Experiment gives Sn (I41/amd) a longitudinal speed of sound of 3.32 km/s (293 K, isotropic solid) and a transverse speed of sound of 1.67 km/s (polycrystal, 295 K). Experiment gives Sn (tetragonal, I41/amd) a Poisson's ratio of 0.33 (298 K). DFT (PBEsol) predicts that bct Sn (I4/mmm) has an elastic constant C13 of 52.89 GPa, an elastic constant C33 of 78.16 GPa, an elastic constant C44 of 13.88 GPa, a Poisson's ratio (Hill average) of 0.390, a longitudinal speed of sound in a polycrystal of 3.129 km/s and a transverse speed of sound in a polycrystal of 1.328 km/s.

TPSS gives GeSi5 (I-4m2) (pressurized to 2 GPa) a volume of 20.3 Å³ per atom.

GFN1-xTB (tight binding) gives Ga4P3As (Cm) a shear modulus (Hill average) of 35.75 GPa and a Young's modulus (Hill average) of 90.91 GPa.

DFT (PBE) gives aluminum niobium oxide (AlNbO4) (P-4m2) (remark: doubtful) a mean electron mass of 0.72 electron masses.

DFT (PBE) predicts that indium gallium telluride (InGaTe2) (I222) has a longest distance from Te to its first shell of neighbours of 2.849 Å.

DFT (PBEsol) predicts that KScTi2O6 (Amm2) has a mean electron mass of 2.01 electron masses.

DFT (PBE) predicts that niobium tungsten vanadium oxide (NbWV2O8) (P2/m) (-1.5% strain applied along the [100] axis) has a net moment of 0.34 μB per atom.

PBE+U gives MnSiO4 (P213) a lattice constant a of 7.526 Å.

GW (G0W0 from PBE) predicts that MoSi2-type OsAl2 (+1.6% isotropic strain within the (001) plane) has a theoretical band gap of 0.69 eV.

Measurements on GaAl3O6 (alloy, R-3c) find a band gap of 7.88 eV (film, XPS energy-loss onset). PBE0@PBE predicts that gallium aluminum oxide (GaAl3O6) (R-3) (R-3 ordering, 12% unlike pairs) has a theoretical band gap of 7.45 eV.

DFT (PBE) predicts that lithium gold oxide (LiAu7O4) (C2/m) has a density of 11.53 g/cm³, a mean distance to the nearest neighbour of 2.010 Å, a lattice constant a of 6.580 Å, a lattice constant b of 6.718 Å, a lattice constant c of 9.452 Å and a β of the conventional cell of 91.75 °.

DFT (PBE) predicts that SiO2 (P6222) (+2% biaxial strain in the (0001) plane, other dimensions held) (remark: doubtful) has a hole mass (harmonic mean over directions) of 2.574 m_e.

DFT (PBEsol) predicts that strontium lead tin oxide (SrPbSn2O6) (P4/mmm) has an elastic constant C33 of 299.9 GPa, an elastic constant C44 of 81.15 GPa, a Poisson's ratio (Hill average) of 0.263, a longitudinal speed of sound in a polycrystal of 6.011 km/s, a transverse speed of sound in a polycrystal of 3.409 km/s and an elastic Debye temperature of 474.1 K.

DFT (PBEsol) gives In3PAsSb (Imm2) a lattice constant a of 4.363 Å, a lattice constant b of 4.364 Å, a lattice constant c of 18.45 Å, a density of 5.409 g/cm³ and a mean distance to the nearest neighbour of 2.640 Å.

PBE+U predicts that Ni4TiGeO8 (F-43m) has a net moment of 0.00 μB per atom.

DFT (PBE) gives K3NaS2O8 (P-3m1) (at 10 GPa) (remark: doubtful) a hole mass (harmonic mean over directions) of 5.021 m_e.

DFT (PBE) predicts that PbSi5C2Ge4 (Cm) has an energy of formation of 0.32 eV per atom.

DFT (PBE) predicts that NbMnBC (Pnma) has a largest spin moment on one atom of 0.000 μB.

r2SCAN meta-GGA predicts that strontium zirconium titanium oxide (Sr2ZrTiO6) (I4/m) (+0.5% strain applied along the [001] axis) has a mean transverse strain of -0.144 %.

DFT (PBE) gives copper zinc tin sulfide (Cu2ZnSnS4) (I-4) (+3% isotropic strain within the (001) plane) an energy relative to the unstrained cell of 8.263 meV/atom and a mean in-plane stress, positive in tension of 2.186 GPa.

PBE+U predicts that Eu5AgSn3 (P63/mcm) has a largest spin moment on one atom of 6.770 μB.

DFT (PBE) predicts that MnRhCd2 intermetallic (Fm-3m) (pressurized to 3 GPa) has a lattice constant a of 6.444 Å, a density of 9.497 g/cm³, a mean distance to the nearest neighbour of 2.790 Å, a shortest distance from Cd to its first shell of neighbours of 2.790 Å, a longest distance from Cd to its first shell of neighbours of 2.790 Å and a change in volume of -2.652 %.

Experiment gives Sc2Ni2In (P4/mbm) a = 7.168, c = 3.332 Å (X-ray powder diffraction). DFT (PBE) gives Sc2Ni2In intermetallic (P4/mbm) a lattice constant a of 7.210 Å and a lattice constant c of 3.304 Å.

TPSS gives TiTaGe2Si2 (F222) (+4.5% shear deformation between [010] and [001]) a theoretical band gap of 0.00 eV.

DFT-LDA gives yttrium lutetium aluminum oxide (YLuAl2O6) (P-3m1) a mean electron mass of 0.40 electron masses.

In the lab, V3Si (Pm-3n) shows a formation enthalpy of -185.6 kJ/mol, or -0.4809 eV/atom (powder, calorimetry). r2SCAN meta-GGA predicts that A15 V3Si (Pm-3n) (remark: doubtful: it includes the strain energy of another functional's geometry) has an energy of formation of -0.50 eV per atom.

r2SCAN meta-GGA gives Na2CoV3O10 (Pm) a theoretical gap between filled and empty bands at the mesh's k-points, which can be wider than the band gap (0 if under 0.1 eV) of 0.64 eV.

r²SCAN+rVV10 gives tetragonal FeTe (P4/nmm) (remark: doubtful) a Poisson's ratio (Hill average) of 0.270.

DFT-LDA gives KAl4O6I (P6/mmm) a volume of 18.9 Å³ per atom.

PBE+D3(BJ) gives WMo2S4Se2 (Cm) (+1.5% strain along [010], no Poisson relaxation) a mean distance to the nearest neighbour of 2.427 Å, a shortest distance from Mo to its first shell of neighbours of 2.392 Å and a longest distance from Mo to its first shell of neighbours of 2.537 Å.

DFT (PBE) gives 4H-ZnS (-0.8% isotropic strain within the (0001) plane) a strain normal to the (0001) plane of 0.475 %.

SevenNet-0 (machine-learned potential) predicts that sodium lanthanum zirconium oxide (NaLaZr2O6) (P4/mmm) has a bulk modulus of 162 GPa.